Computed values

HISS run on ThNCl (No. 129), I-on-Cl substitution (I_Cl), 1-in-16 replacement finished: calculated widest gap near the Fermi level = 4.207 eV, calculated gap between filled and empty levels = 4.207 eV; vs expt.: undoped ThNCl (P4/nmm): band gap = 3.79 eV (UV-vis diffuse reflectance)